formula, space group, system, method, formation energy [eV/atom], measured
cubic CTa, -, -, vdW-DF2, -0.4, formation enthalpy = -144.8 kJ/mol (face-centred cubic)
Fe4O5, Cmcm, -, PBEsol, -1.1, -
D022 Ni3V, "I4/mmm, no. 139", -, PBE, -0.2, -
wurtzite-derived N3PZn2, -, -, SCAN, -0.5, -
HoAu2, I4/mmm, -, PBE, -0.9, -
orthorhombic CdCs2Ge3Se8, "P212121, no. 19", -, r²SCAN+rVV10, -0.7, -
Rb(H2SeO3)(HSeO3), P212121, -, LDA, -1.3, -
EuO, Fm-3m, -, r²SCAN+rVV10, -3.1, formation enthalpy = -590 kJ/mol
cubic NU, "Fm-3m, no. 225", -, vdW-DF3-opt2, -1.5, formation enthalpy = -296.49 kJ/mol (298.15 K)
cubic B6Sr, "Pm-3m, no. 221", -, HSE06, -0.5, formation enthalpy = -50.4 kcal/mol (298 K)
tetragonal BaC2, "I4/mmm, no. 139", -, PBEsol, 0.2, formation enthalpy = -74.9 kJ/mol (298.15 K)
Cs2HgSn3Se8, P212121, -, LAK, -0.7, -
Cs3Sb2Br9, P-3m1, -, RPBE, -1.2, -
tetragonal AgLaSb2, "P4/nmm, no. 129", -, SCAN, -0.8, -
orthorhombic S3Th2, "Pnma, no. 62", -, "r²SCAN+rVV10, corrected for spin-orbit coupling", -2.2, formation enthalpy = -1084 kJ/mol (298.15 K)
FeB-type SiTi, -, -, r²SCAN, -0.8, formation enthalpy = -143 kJ/mol (mass spectrometry)
aragonite-type BaCO3, -, on the r2SCAN structure, RPA, -2.5, "formation enthalpy = -1216.3 kJ/mol (witherite, 298 K)"
rhombohedral AsSe3Tl3, "R3m, no. 160", -, HSEsol, -0.3, -
orthorhombic CMo2, -, -, revPBE, -0.1, "formation enthalpy = -52.3 kJ/mol, or -0.181 eV/atom (orthorhombic, 298 K)"
cubic O3Tl2, -, -, rVV10, -0.8, "formation enthalpy = -390 kJ/mol (298 K, Kubaschewski thermochemical tables)"
orthorhombic CaMgSi, "Pnma, no. 62", -, OFR2, -0.5, -
orthorhombic InLiS2, "Pna21, no. 33", -, rVV10, -1.0, -
α-GaTe, -, -, r²SCAN, -0.4, "formation enthalpy = -78.8 kJ/mol (298 K, calorimetry)"
tetragonal As2BaMn2, "I4/mmm, no. 139", -, vdW-DF3-opt2, -0.7, -
SrMn2As2, P-3m1, -, vdW-DF3-opt2, -0.6, -
hexagonal Si2Ta, -, -, PBE0, -0.6, formation enthalpy = -28 kcal/mol (approximate value)
tetragonal BBe4, "P4/nmm, no. 129", -, revPBE+D3, 0.0, formation enthalpy = -18.8 kcal/mol (298 K)
EuVO4, I41/amd, -, PBEsol, -2.8, -
tetragonal AuI, "P42/ncm, no. 138", -, r²SCAN+rVV10, 0.0, "formation enthalpy = 0 eV/atom (powder, 298.15 K, evaluated thermochemical table)"
B2 CoAl, Pm-3m, -, r²SCAN, -0.5, "formation enthalpy = -26 kcal/mol, or -0.564 eV/atom (298 K)"
C14 Mn2Sc, "P63/mmc, no. 194", -, "MACE-MPA-0 (a learned potential that was trained on PBE), at its own relaxed structure and not DFT's", -0.1, -
tetragonal Ge3Ru2, -, -, AM05, -0.4, -